Relaxed structures from a DFT study of Fe on Ge's site in GeSe2 (I-42d)

They can include metastable forms and reference structures, such as a clean host or a free molecule. Learned potentials proposed many of the starting structures, and made any amorphous part.

A periodic cell (FeGe31Se64, charge -1, net moment 5 μB), relaxed in r2SCAN+rVV10:
96
Lattice="0 -11.5864 -9.6418 -11.5864 0 -9.6418 11.5864 0 -9.6418" pbc="T T T"
Se -1.445 -10.116 -25.348
Ge -2.876 -8.696 -24.119
Se -4.327 -10.125 -22.897
Se 1.465 -10.132 -22.906
Se -1.458 -7.235 -22.903
Ge -2.896 -11.585 -21.699
Ge 2.894 -11.585 -21.7
Se -7.23 -10.163 -20.522
Se -1.447 -10.146 -20.492
Se 4.33 -10.147 -20.484
Se -4.351 -7.228 -20.497
Se 1.44 -7.224 -20.5
Se -1.455 -4.349 -20.489
Ge -5.798 -11.582 -19.293
Ge 0 -11.584 -19.286
Ge 5.799 -11.584 -19.298
Ge -0.001 -5.785 -19.284
Se -10.136 -10.103 -18.111
Se -4.363 -10.138 -18.076
Se 1.436 -10.136 -18.08
Se 7.235 -10.133 -18.09
Se -7.236 -7.244 -18.093
Se -1.435 -7.249 -18.09
Se 4.36 -7.237 -18.075
Se -4.353 -4.332 -18.098
Se 1.415 -4.35 -18.055
Se -1.451 -1.474 -18.112
Ge -11.525 -8.698 -16.894
Ge -5.8 -8.684 -16.875
Ge 0 -8.686 -16.87
Ge 5.798 -8.692 -16.874
Ge -0.064 -2.883 -16.896
Se -7.241 -10.115 -15.659
Se -1.451 -10.118 -15.667
Se 4.349 -10.13 -15.672
Se 1.459 -7.253 -15.673
Se 7.242 -7.254 -15.664
Se -4.341 -7.242 -15.691
Se -7.249 -4.334 -15.693
Se 4.34 -4.33 -15.669
Se -4.348 -1.464 -15.657
Se 1.441 -1.466 -15.705
Se -10.17 -7.221 -15.609
Se -1.424 -4.36 -15.617
Ge -8.693 -8.668 -14.468
Ge -2.915 -8.688 -14.465
Ge 2.892 -8.706 -14.458
Ge -8.67 -2.89 -14.461
Ge -2.895 -2.912 -14.469
Ge 2.874 -2.887 -14.48
Se -4.359 -10.159 -13.317
Se -1.471 -7.234 -13.272
Se 4.33 -7.236 -13.271
Se -10.115 -4.341 -13.267
Se 1.456 -4.345 -13.26
Se 7.254 -4.341 -13.267
Se 4.324 -1.455 -13.262
Se -7.225 -1.416 -13.317
Se -1.466 -1.448 -13.266
Se 1.473 -10.135 -13.226
Se -7.25 -7.243 -13.238
Se -4.338 -4.333 -13.235
Ge 2.893 -5.794 -12.056
Ge 8.689 -5.789 -12.056
Ge -2.884 -11.521 -12.037
Ge -8.688 -5.785 -12.048
Ge -2.901 -5.796 -12.049
Ge -8.699 -0.056 -12.035
Se -1.445 -4.358 -10.852
Se 4.343 -4.353 -10.852
Se 1.444 -1.436 -10.853
Se 7.232 -1.415 -10.886
Se -1.476 -10.132 -10.824
Se -4.337 -7.235 -10.834
Se 1.449 -7.233 -10.848
Se -7.253 -4.346 -10.829
Se -10.107 -1.444 -10.822
Se -4.333 -1.434 -10.84
Fe 0.001 -11.582 -9.646
Ge -5.793 -5.79 -9.646
Ge 0 -5.796 -9.638
Ge 5.792 -5.789 -9.644
Se -1.418 -7.228 -8.408
Se -4.36 -4.342 -8.435
Se 1.434 -4.33 -8.448
Se -7.235 -1.444 -8.442
Se -1.435 -1.442 -8.433
Se 4.364 -1.437 -8.434
Ge -5.799 -2.89 -7.231
Ge 0 -2.894 -7.225
Ge 5.799 -2.894 -7.235
Se -1.46 -4.327 -6.032
Se -4.352 -1.452 -6.026
Se 1.45 -1.461 -6.022
Ge -2.891 -2.875 -4.814
Se -1.471 -1.442 -3.588

A periodic cell (FeGe31Se64, charge +1, net moment 3 μB), relaxed in r2SCAN+rVV10:
96
Lattice="0 -11.5864 -9.6418 -11.5864 0 -9.6418 11.5864 0 -9.6418" pbc="T T T"
Se -1.449 -10.143 -25.327
Se -4.326 -10.148 -22.924
Se 1.439 -10.126 -22.908
Se -1.453 -7.237 -22.912
Se -1.449 -10.151 -20.494
Se 4.347 -10.154 -20.52
Se -7.271 -10.134 -20.469
Se -4.343 -7.217 -20.507
Se 1.451 -7.23 -20.5
Se -1.432 -4.348 -20.522
Ge -5.785 -11.579 -19.297
Ge 0.002 -5.789 -19.303
Se -10.198 -10.22 -18.178
Se -1.393 -1.363 -18.179
Se 7.228 -10.156 -18.08
Se -4.347 -10.125 -18.104
Se 1.439 -10.129 -18.09
Se -7.237 -7.234 -18.101
Se -1.44 -7.223 -18.09
Se 4.354 -7.245 -18.091
Se -4.353 -4.335 -18.106
Se 1.448 -4.313 -18.131
Ge -5.806 -8.694 -16.905
Ge -0.003 -8.682 -16.892
Ge 5.797 -8.683 -16.883
Ge 0.009 -2.868 -16.933
Ge 5.784 -2.902 -16.883
Se -7.272 -10.137 -15.71
Se -1.46 -10.122 -15.694
Se 4.345 -10.123 -15.684
Se -10.145 -7.278 -15.731
Se -4.371 -7.256 -15.682
Se 7.252 -7.251 -15.682
Se 1.434 -7.247 -15.672
Se -7.225 -4.321 -15.678
Se -1.456 -4.31 -15.74
Se 4.322 -4.334 -15.689
Se -4.323 -1.445 -15.704
Se 1.438 -1.446 -15.688
Ge -8.707 -8.696 -14.484
Ge -2.916 -8.697 -14.489
Ge 2.894 -8.686 -14.484
Ge 8.699 -8.687 -14.474
Ge -2.883 -2.886 -14.484
Ge 2.882 -2.897 -14.475
Se 1.464 -10.152 -13.273
Se -4.374 -10.134 -13.291
Se -7.27 -7.218 -13.306
Se 4.342 -7.25 -13.275
Se -4.317 -4.36 -13.299
Se 1.45 -4.346 -13.267
Se 7.245 -4.327 -13.269
Se -1.441 -1.455 -13.269
Se -7.219 -1.439 -13.286
Se 4.325 -1.433 -13.289
Se -1.456 -7.283 -13.25
Se -10.132 -4.292 -13.239
Ge -2.93 -11.579 -12.086
Ge 2.925 -11.584 -12.08
Ge -8.698 -5.787 -12.062
Ge -2.891 -5.798 -12.06
Ge 2.896 -5.805 -12.075
Ge 8.684 -5.783 -12.077
Ge -2.883 -0.001 -12.069
Ge 2.881 0 -12.072
Se -4.351 -7.226 -10.863
Se 1.423 -7.235 -10.877
Se -7.241 -4.358 -10.859
Se -1.458 -4.352 -10.853
Se 4.328 -4.361 -10.867
Se -4.355 -1.426 -10.875
Se 1.444 -1.435 -10.857
Se -1.538 -10.164 -10.758
Se -10.063 -1.409 -10.759
Se 7.261 -1.441 -10.838
Fe -0.006 -11.58 -9.766
Ge -0.004 -5.791 -9.656
Ge 5.789 -5.785 -9.662
Ge 5.78 0 -9.657
Ge -5.794 -5.792 -9.647
Ge 0 0.001 -9.643
Se -1.447 -7.265 -8.481
Se -4.356 -4.338 -8.45
Se 4.343 -1.448 -8.455
Se 1.442 -4.358 -8.445
Se -1.437 -1.451 -8.442
Se -7.231 -1.425 -8.434
Ge -0.017 -8.721 -7.286
Ge 5.798 -2.885 -7.26
Ge 0.001 -2.904 -7.245
Se -1.44 -4.335 -6.025
Se -4.352 -1.46 -6.043
Se 1.451 -1.458 -6.047
Ge -2.897 -2.892 -4.84
Ge 2.911 -2.878 -4.839
Se -1.464 -1.423 -3.636

A periodic cell (FeGe15Se32, charge +2, net moment 2 μB), relaxed in HSE06:
48
Lattice="-11.5864 0 0 0 -11.5864 0 -5.7932 -5.7932 9.6418" pbc="T T T"
Ge -5.827 -5.797 0.022
Ge -11.574 -5.788 0.068
Se -10.16 -10.165 1.127
Se -1.43 -1.479 1.063
Se -4.339 -10.204 1.219
Se -7.229 -7.302 1.196
Se -1.417 -7.254 1.245
Se -4.406 -4.325 1.213
Se -7.267 -1.354 1.194
Se -10.156 -4.322 1.256
Ge -11.576 -8.751 2.39
Ge -5.758 -8.698 2.402
Ge -11.613 -2.865 2.414
Ge -5.845 -2.861 2.382
Se -10.151 -13.006 3.599
Se -4.369 -13.011 3.584
Se -13.011 -10.182 3.627
Se -10.118 -7.323 3.603
Se -4.294 -7.263 3.571
Se -13.079 -4.288 3.613
Se -7.258 -4.295 3.608
Se -7.162 -10.139 3.66
Ge -2.957 -14.46 4.819
Ge -14.443 -8.69 4.787
Ge -8.639 -8.712 4.831
Ge -8.758 -2.903 4.803
Se -12.974 -7.226 5.942
Se -10.221 -4.395 5.91
Se -13.119 -13.014 6.04
Se -10.058 -10.196 6.019
Se -7.251 -7.191 6.02
Se -4.351 -4.383 6.012
Se -4.334 -10.005 6.112
Se -7.288 -13.238 6.207
Ge -14.412 -5.786 7.142
Ge -8.749 -5.76 7.151
Ge -14.523 -11.551 7.265
Ge -8.67 -11.605 7.306
Se -13.016 -15.922 8.378
Se -10.086 -7.219 8.445
Se -7.386 -15.9 8.491
Se -15.952 -12.998 8.46
Se -10.14 -13.018 8.489
Se -13.041 -10.151 8.455
Se -7.191 -10.145 8.453
Se -15.708 -7.21 8.568
Fe -5.787 -5.775 9.53
Ge -11.58 -5.777 9.586

A periodic cell (FeGe15Se32, charge +1, net moment 3 μB), relaxed in HSE06:
48
Lattice="-11.5864 0 0 0 -11.5864 0 -5.7932 -5.7932 9.6418" pbc="T T T"
Ge -5.783 -11.573 0.012
Ge -11.58 -5.803 0.021
Ge -5.802 -5.794 0.047
Se -10.186 -10.222 1.13
Se -1.434 -1.402 1.088
Se -4.342 -10.162 1.239
Se -7.214 -7.278 1.231
Se -1.429 -7.274 1.194
Se -10.172 -4.316 1.197
Se -4.376 -4.34 1.244
Se -7.227 -1.425 1.199
Ge -11.601 -8.762 2.363
Ge -5.769 -8.702 2.442
Ge -5.799 -2.861 2.418
Ge -11.61 -2.846 2.359
Se -10.137 -13.029 3.573
Se -4.346 -13.01 3.617
Se -13.032 -10.153 3.625
Se -10.134 -7.341 3.558
Se -4.321 -7.265 3.632
Se -13.053 -4.273 3.577
Se -7.229 -4.303 3.622
Se -7.197 -10.147 3.658
Ge -2.901 -14.444 4.813
Ge -14.437 -8.672 4.828
Ge -8.684 -8.729 4.815
Ge -8.748 -2.918 4.786
Se -10.216 -4.394 5.897
Se -13.068 -13.012 6.043
Se -10.107 -10.18 6.024
Se -12.978 -7.201 5.975
Se -7.306 -7.216 6.006
Se -4.289 -4.352 6.015
Se -4.296 -10.047 6.11
Se -7.314 -13.187 6.15
Ge -14.414 -5.772 7.203
Ge -8.766 -5.761 7.155
Ge -14.485 -11.577 7.275
Ge -8.699 -11.601 7.28
Se -12.993 -15.93 8.43
Se -15.94 -13.022 8.447
Se -7.205 -10.167 8.426
Se -7.389 -15.905 8.458
Se -10.135 -13.013 8.497
Se -13.034 -10.164 8.481
Se -15.802 -7.179 8.504
Se -10.074 -7.204 8.491
Fe -5.828 -5.769 9.481

A periodic cell (FeGe15Se32, charge -2, net moment 4 μB), relaxed in HSE06:
48
Lattice="-11.5864 0 0 0 -11.5864 0 -5.7932 -5.7932 9.6418" pbc="T T T"
Ge -5.794 -5.794 -0.001
Ge -0.002 -5.796 0.004
Se -4.375 -10.151 1.228
Se -10.111 -10.076 1.207
Se -7.213 -7.263 1.187
Se -1.397 -7.227 1.236
Se -10.207 -4.358 1.238
Se -4.383 -4.332 1.201
Se -1.494 -1.51 1.185
Se -7.21 -1.44 1.206
Ge -11.488 -8.694 2.377
Ge -5.791 -8.695 2.425
Ge -11.701 -2.878 2.366
Ge -5.799 -2.883 2.426
Se -10.148 -13.072 3.527
Se -13.015 -10.102 3.551
Se -4.336 -7.27 3.615
Se -7.239 -4.315 3.622
Se -4.352 -13.086 3.665
Se -7.229 -10.091 3.664
Se -10.159 -7.225 3.692
Se -12.999 -4.355 3.701
Ge -14.431 -8.696 4.787
Ge -8.687 -8.639 4.843
Ge -14.482 -2.946 4.849
Ge -8.747 -2.893 4.783
Se -13.022 -7.216 5.933
Se -10.155 -4.376 5.932
Se -13.068 -13.037 6.032
Se -7.311 -13.025 5.979
Se -10.111 -10.133 6.017
Se -4.29 -10.149 5.977
Se -7.285 -7.234 6.096
Se -4.297 -4.361 6.094
Ge -14.491 -11.587 7.226
Ge -8.689 -11.577 7.221
Ge -14.479 -5.892 7.267
Ge -8.679 -5.683 7.258
Se -13.011 -15.979 8.4
Se -7.297 -15.887 8.422
Se -15.935 -13.015 8.424
Se -7.23 -10.162 8.417
Se -15.854 -7.273 8.437
Se -10.141 -7.189 8.396
Se -10.115 -13.007 8.456
Se -13.05 -10.164 8.454
Ge -11.578 -5.793 9.622
Fe -5.793 -5.79 9.631

A periodic cell (FeGe15Se32, charge -3, net moment 3 μB), relaxed in HSE06:
48
Lattice="-11.5864 0 0 0 -11.5864 0 -5.7932 -5.7932 9.6418" pbc="T T T"
Ge -5.793 -5.714 0.051
Se -1.281 -1.361 0.965
Se -10.141 -10.084 1.068
Se -4.367 -10.033 1.091
Se -1.406 -7.259 1.164
Se -7.257 -7.212 1.167
Se -7.111 -1.408 1.236
Se -10.193 -4.465 1.304
Se -4.332 -4.336 1.283
Ge -11.526 -8.766 2.292
Ge -11.668 -2.822 2.3
Ge -5.851 -8.703 2.359
Ge -5.641 -2.746 2.499
Se -10.025 -13.041 3.411
Se -13.064 -10.144 3.49
Se -4.367 -7.292 3.536
Se -4.149 -12.955 3.594
Se -7.273 -10.11 3.621
Se -10.24 -7.285 3.658
Se -7.084 -4.228 3.679
Se -12.986 -4.143 3.689
Ge -2.867 -8.701 4.721
Ge -8.717 -2.875 4.747
Ge -8.716 -8.653 4.807
Ge -14.615 -14.558 5.14
Se -13.119 -7.115 5.816
Se -10.161 -4.39 5.835
Se -13.01 -12.831 5.927
Se -7.314 -13.055 6.043
Se -10.109 -10.139 6.023
Se -4.28 -10.049 6.036
Se -7.276 -7.188 5.984
Se -4.897 -4.904 7.008
Ge -8.675 -11.558 7.248
Ge -14.408 -11.507 7.209
Ge -8.745 -5.738 7.19
Ge -14.561 -6.132 7.445
Se -13.053 -16.074 8.324
Se -15.882 -12.982 8.344
Se -10.226 -7.247 8.276
Se -7.19 -10.142 8.415
Se -10.127 -12.945 8.494
Se -13.058 -10.069 8.537
Se -7.572 -15.965 8.612
Se -15.6 -7.554 8.938
Fe -5.64 -5.822 9.156
Ge -17.348 -11.612 9.619
Ge -11.544 -5.783 9.566

A periodic cell (FeGe15Se32, charge -4, net moment 2 μB), relaxed in HSE06:
48
Lattice="-11.5864 0 0 0 -11.5864 0 -5.7932 -5.7932 9.6418" pbc="T T T"
Ge -5.793 -5.713 0.06
Se -1.287 -1.362 0.945
Se -10.187 -10.111 1.025
Se -4.39 -10.034 1.062
Se -7.261 -7.212 1.168
Se -1.391 -7.236 1.17
Se -7.092 -1.422 1.237
Se -10.199 -4.465 1.313
Se -4.324 -4.344 1.292
Ge -11.485 -8.761 2.268
Ge -11.703 -2.806 2.284
Ge -5.873 -8.727 2.358
Ge -5.611 -2.732 2.51
Se -10.03 -13.044 3.407
Se -13.07 -10.118 3.439
Se -4.38 -7.313 3.523
Se -4.134 -12.961 3.634
Se -7.31 -10.103 3.639
Se -10.239 -7.283 3.693
Se -7.083 -4.2 3.673
Se -12.965 -4.128 3.723
Ge -2.858 -8.706 4.705
Ge -8.726 -2.866 4.751
Ge -8.72 -8.636 4.85
Ge -14.542 -14.517 5.213
Se -13.127 -7.119 5.783
Se -10.155 -4.382 5.841
Se -12.942 -12.748 5.948
Se -10.12 -10.156 6.032
Se -4.276 -10.049 6.025
Se -7.256 -7.185 6.014
Se -7.306 -13.071 6.06
Se -4.945 -4.962 6.936
Ge -8.673 -11.563 7.247
Ge -14.388 -11.474 7.213
Ge -8.729 -5.712 7.217
Ge -14.629 -6.166 7.42
Se -10.245 -7.244 8.245
Se -13.092 -16.091 8.296
Se -15.869 -12.969 8.32
Se -7.181 -10.149 8.406
Se -10.111 -12.939 8.517
Se -13.065 -10.049 8.584
Se -7.585 -16.018 8.71
Se -15.56 -7.578 8.951
Fe -5.659 -5.879 9.06
Ge -11.567 -5.784 9.533
Ge -17.333 -11.61 9.618

A periodic cell (FeGe15Se32, charge -4, net moment 4 μB), relaxed in HSE06:
48
Lattice="-11.5864 0 0 0 -11.5864 0 -5.7932 -5.7932 9.6418" pbc="T T T"
Ge -5.786 -5.717 0.056
Se -10.101 -10.082 1.045
Se -1.34 -1.421 0.996
Se -4.411 -10.035 1.097
Se -1.367 -7.256 1.129
Se -7.271 -7.203 1.173
Se -10.226 -4.464 1.297
Se -4.319 -4.34 1.289
Se -7.1 -1.428 1.279
Ge -11.488 -8.766 2.266
Ge -11.752 -2.853 2.32
Ge -5.884 -8.708 2.368
Ge -5.614 -2.757 2.533
Se -10.075 -13.074 3.402
Se -13.072 -10.137 3.406
Se -4.364 -7.304 3.498
Se -7.124 -4.234 3.638
Se -4.16 -12.996 3.704
Se -7.299 -10.077 3.674
Se -10.238 -7.298 3.682
Se -12.976 -4.178 3.784
Ge -2.843 -8.697 4.678
Ge -8.741 -2.883 4.73
Ge -8.727 -8.628 4.897
Ge -14.489 -14.494 5.305
Se -13.117 -7.133 5.796
Se -10.16 -4.404 5.823
Se -12.866 -12.669 5.923
Se -7.333 -13.055 6.013
Se -10.15 -10.167 6.033
Se -4.242 -10.07 5.975
Se -7.261 -7.154 6.047
Se -4.915 -4.965 6.756
Ge -8.691 -11.573 7.241
Ge -14.351 -11.458 7.204
Ge -8.73 -5.672 7.247
Ge -14.652 -6.173 7.39
Se -13.114 -16.114 8.3
Se -15.854 -12.969 8.275
Se -10.237 -7.211 8.275
Se -7.185 -10.151 8.374
Se -10.097 -12.958 8.538
Se -13.089 -10.041 8.637
Se -7.635 -15.872 8.663
Se -15.499 -7.681 8.862
Fe -5.609 -5.78 9.163
Ge -17.324 -11.612 9.572
Ge -11.59 -5.78 9.567

A periodic cell (FeGe15Se32, net moment 2 μB), relaxed in HSE06:
48
Lattice="-11.5864 0 0 0 -11.5864 0 -5.7932 -5.7932 9.6418" pbc="T T T"
Ge -5.787 -11.578 0.03
Ge -5.796 -5.795 0.025
Se -10.2 -10.245 1.15
Se -1.406 -1.362 1.125
Se -7.214 -7.261 1.218
Se -1.414 -7.265 1.193
Se -10.187 -4.334 1.2
Se -4.375 -4.344 1.227
Se -7.216 -1.437 1.23
Se -4.357 -10.155 1.254
Ge -11.618 -2.841 2.348
Ge -11.575 -8.752 2.356
Ge -5.785 -8.694 2.437
Ge -5.79 -2.882 2.429
Se -4.33 -13.052 3.629
Se -10.125 -13.043 3.562
Se -13.038 -10.13 3.603
Se -10.139 -7.313 3.567
Se -4.337 -7.265 3.633
Se -13.03 -4.287 3.58
Se -7.224 -4.311 3.638
Se -7.228 -10.115 3.651
Ge -14.441 -8.672 4.821
Ge -8.695 -8.691 4.826
Ge -14.475 -2.9 4.827
Ge -8.741 -2.915 4.796
Se -10.197 -4.388 5.918
Se -13.06 -13.032 6.038
Se -10.115 -10.153 6.024
Se -12.996 -7.203 5.968
Se -7.312 -7.212 6.039
Se -4.282 -4.362 6.049
Se -7.312 -13.111 6.071
Se -4.291 -10.086 6.062
Ge -14.481 -11.585 7.246
Ge -8.697 -11.589 7.246
Ge -14.418 -5.802 7.245
Ge -8.761 -5.748 7.21
Se -12.989 -15.938 8.444
Se -15.94 -13.016 8.43
Se -7.225 -10.163 8.422
Se -7.378 -15.93 8.476
Se -10.13 -13.004 8.47
Se -13.035 -10.171 8.46
Se -15.789 -7.192 8.528
Se -10.13 -7.206 8.469
Fe -5.818 -5.777 9.466
Ge -5.795 -11.592 9.641

A periodic cell (FeGe15Se32, net moment 4 μB), relaxed in HSE06:
48
Lattice="-11.5864 0 0 0 -11.5864 0 -5.7932 -5.7932 9.6418" pbc="T T T"
Ge -5.791 -11.576 0.008
Ge -5.793 -5.797 0.027
Se -10.173 -10.112 1.107
Se -1.436 -1.524 1.088
Se -4.361 -10.157 1.238
Se -7.212 -7.265 1.221
Se -1.438 -7.233 1.196
Se -10.171 -4.364 1.202
Se -4.374 -4.343 1.226
Se -7.214 -1.426 1.225
Ge -11.582 -8.708 2.348
Ge -5.782 -8.696 2.439
Ge -11.627 -2.909 2.366
Ge -5.788 -2.874 2.424
Se -10.158 -13.06 3.546
Se -4.287 -13.046 3.596
Se -13.025 -10.12 3.586
Se -10.172 -7.287 3.613
Se -4.326 -7.258 3.62
Se -13.023 -4.331 3.647
Se -7.224 -4.3 3.631
Se -7.228 -10.11 3.659
Ge -14.465 -14.487 4.838
Ge -14.441 -8.673 4.809
Ge -8.704 -8.687 4.832
Ge -8.738 -2.897 4.791
Se -7.304 -13.065 6.019
Se -13.051 -13.018 6.037
Se -10.131 -10.152 6.02
Se -13.02 -7.223 6.015
Se -10.16 -4.379 5.95
Se -4.293 -10.088 6.05
Se -7.304 -7.232 6.054
Se -4.305 -4.343 6.053
Ge -14.475 -11.573 7.247
Ge -8.701 -11.591 7.227
Ge -8.721 -5.751 7.239
Ge -14.459 -5.793 7.253
Se -13.013 -15.935 8.434
Se -15.93 -13.01 8.42
Se -7.221 -10.17 8.395
Se -10.147 -7.205 8.437
Se -7.284 -15.942 8.458
Se -10.125 -13.008 8.466
Se -13.03 -10.161 8.469
Se -15.851 -7.215 8.519
Ge -5.796 -11.593 9.629
Fe -5.819 -5.8 9.603

A periodic cell (FeGe15Se32, charge +2), relaxed in HSE06:
48
Lattice="-11.5864 0 0 0 -11.5864 0 -5.7932 -5.7932 9.6418" pbc="T T T"
Ge -11.577 -5.809 0.037
Ge -5.789 -5.792 0.012
Fe -11.572 -0.036 0.013
Se -1.413 -7.377 1.144
Se -1.315 -1.336 1.142
Se -10.258 -10.354 1.181
Se -4.355 -10.15 1.191
Se -7.217 -7.247 1.21
Se -10.149 -4.31 1.198
Se -4.356 -4.343 1.208
Se -7.231 -1.441 1.18
Ge -5.774 -8.679 2.401
Ge -5.789 -2.885 2.386
Ge -11.595 -8.739 2.466
Ge -11.561 -2.903 2.459
Se -4.316 -13.022 3.557
Se -7.211 -10.121 3.611
Se -10.123 -7.302 3.596
Se -4.298 -7.282 3.606
Se -13.074 -4.312 3.586
Se -7.231 -4.293 3.621
Se -10.159 -13.027 3.68
Se -12.976 -10.175 3.725
Ge -8.652 -14.456 4.849
Ge -2.932 -14.462 4.811
Ge -8.66 -8.708 4.828
Ge -14.495 -8.727 4.852
Se -10.088 -10.142 6.039
Se -7.221 -7.198 5.982
Se -4.374 -4.391 5.953
Se -13.071 -13.077 6.051
Se -7.218 -13.067 6.108
Se -4.344 -10.157 6.062
Se -13.066 -7.278 6.081
Se -10.091 -4.309 6.072
Ge -14.501 -5.778 7.187
Ge -8.672 -5.803 7.215
Ge -14.477 -11.599 7.257
Ge -8.668 -11.581 7.265
Se -13.022 -10.167 8.434
Se -7.061 -16.07 8.537
Se -13.121 -15.956 8.478
Se -15.92 -13.021 8.481
Se -10.115 -13.007 8.459
Se -7.201 -10.156 8.472
Se -10.068 -7.204 8.493
Se -16.087 -7.124 8.47
Ge -11.594 -17.368 9.638

A periodic cell (FeGe15Se32, charge +2, net moment 2 μB), relaxed in HSE06:
48
Lattice="-11.5864 0 0 0 -11.5864 0 -5.7932 -5.7932 9.6418" pbc="T T T"
Ge -5.816 -5.802 0.026
Ge -11.567 -5.795 0.075
Se -10.151 -10.177 1.146
Se -1.427 -1.503 1.098
Se -4.332 -10.213 1.233
Se -7.216 -7.307 1.197
Se -1.404 -7.267 1.247
Se -4.388 -4.342 1.219
Se -7.244 -1.377 1.213
Se -10.151 -4.328 1.261
Ge -11.565 -8.758 2.405
Ge -5.754 -8.703 2.41
Ge -11.602 -2.888 2.443
Ge -5.821 -2.876 2.397
Se -10.136 -13.016 3.607
Se -4.34 -13.033 3.599
Se -13.001 -10.183 3.646
Se -10.125 -7.317 3.622
Se -4.296 -7.269 3.587
Se -13.057 -4.322 3.641
Se -7.235 -4.299 3.631
Se -7.18 -10.131 3.658
Ge -2.936 -14.487 4.839
Ge -14.446 -8.699 4.803
Ge -8.646 -8.701 4.845
Ge -8.737 -2.906 4.82
Se -10.194 -4.386 5.946
Se -10.066 -10.188 6.029
Se -12.982 -7.235 5.963
Se -7.237 -7.203 6.035
Se -4.35 -4.387 6.033
Se -13.1 -13.036 6.055
Se -4.326 -10.047 6.101
Se -7.269 -13.201 6.182
Ge -14.428 -5.807 7.174
Ge -8.726 -5.768 7.175
Ge -14.508 -11.571 7.271
Ge -8.662 -11.597 7.297
Se -13.012 -15.948 8.393
Se -7.365 -15.919 8.528
Se -15.948 -13.007 8.466
Se -10.121 -13.013 8.491
Se -13.036 -10.159 8.46
Se -7.179 -10.151 8.459
Se -10.07 -7.224 8.465
Se -15.754 -7.233 8.56
Ge -11.573 -5.791 9.604
Fe -5.787 -5.794 9.571

A periodic cell (FeGe15Se32, charge -1, net moment 3 μB), relaxed in HSE06:
48
Lattice="-11.5864 0 0 0 -11.5864 0 -5.7932 -5.7932 9.6418" pbc="T T T"
Ge -5.789 -11.582 0.027
Ge -5.793 -5.793 0.003
Se -10.153 -10.065 1.085
Se -1.454 -1.527 1.088
Se -7.213 -7.256 1.197
Se -1.426 -7.212 1.199
Se -10.182 -4.379 1.204
Se -4.372 -4.343 1.204
Se -7.215 -1.437 1.242
Se -4.363 -10.153 1.254
Ge -11.541 -8.688 2.328
Ge -11.659 -2.91 2.337
Ge -5.793 -8.689 2.429
Ge -5.784 -2.89 2.425
Se -10.155 -13.089 3.526
Se -4.304 -13.088 3.632
Se -13.014 -10.09 3.559
Se -10.179 -7.251 3.641
Se -4.339 -7.259 3.618
Se -7.225 -4.314 3.628
Se -7.25 -10.077 3.659
Se -13.004 -4.35 3.663
Ge -14.433 -8.672 4.795
Ge -8.712 -8.646 4.843
Ge -8.741 -2.907 4.787
Ge -14.465 -2.942 4.851
Se -7.306 -13.056 5.995
Se -13.055 -13.032 6.028
Se -10.126 -10.146 6.012
Se -4.286 -10.11 6.002
Se -13.028 -7.216 5.993
Se -10.149 -4.378 5.963
Se -7.304 -7.222 6.083
Se -4.291 -4.364 6.095
Ge -14.482 -11.579 7.219
Ge -8.694 -11.587 7.21
Ge -14.464 -5.844 7.304
Ge -8.705 -5.72 7.286
Se -12.991 -15.956 8.431
Se -15.937 -13.012 8.396
Se -10.122 -13.003 8.45
Se -13.039 -10.164 8.448
Se -7.227 -10.162 8.385
Se -10.163 -7.196 8.432
Se -7.311 -15.928 8.518
Se -15.834 -7.229 8.563
Ge -5.798 -11.591 9.611
Fe -5.805 -5.797 9.63

A periodic cell (FeGe15Se32, charge -1, net moment 5 μB), relaxed in HSE06:
48
Lattice="-11.5864 0 0 0 -11.5864 0 -5.7932 -5.7932 9.6418" pbc="T T T"
Ge -5.789 -11.582 0.015
Ge -5.794 -5.791 0.004
Se -4.366 -10.15 1.243
Se -10.148 -10.097 1.182
Se -7.213 -7.257 1.198
Se -1.422 -7.238 1.198
Se -10.182 -4.356 1.203
Se -4.372 -4.339 1.204
Se -1.464 -1.496 1.17
Se -7.214 -1.443 1.226
Ge -11.537 -8.683 2.373
Ge -5.786 -8.684 2.429
Ge -11.654 -2.9 2.365
Ge -5.794 -2.895 2.427
Se -10.143 -13.088 3.54
Se -13.021 -10.082 3.574
Se -4.333 -7.251 3.618
Se -7.238 -4.325 3.625
Se -4.342 -13.083 3.651
Se -7.239 -10.08 3.652
Se -10.164 -7.241 3.655
Se -13.013 -4.346 3.66
Ge -14.448 -8.676 4.809
Ge -8.705 -8.656 4.838
Ge -14.473 -2.928 4.84
Ge -8.728 -2.903 4.798
Se -13.043 -13.042 6.024
Se -7.297 -13.038 5.991
Se -10.138 -10.135 6.013
Se -4.294 -10.14 5.992
Se -13.024 -7.218 5.981
Se -10.15 -4.364 5.971
Se -7.293 -7.236 6.073
Se -4.292 -4.357 6.077
Ge -14.478 -11.589 7.211
Ge -8.7 -11.58 7.203
Ge -14.469 -5.847 7.263
Ge -8.694 -5.728 7.25
Se -13.017 -15.965 8.433
Se -7.273 -15.931 8.441
Se -15.937 -13.006 8.407
Se -10.123 -12.998 8.447
Se -13.042 -10.168 8.442
Se -7.233 -10.17 8.397
Se -10.139 -7.192 8.433
Se -15.864 -7.239 8.466
Ge -5.799 -11.59 9.628
Fe -5.797 -5.802 9.635
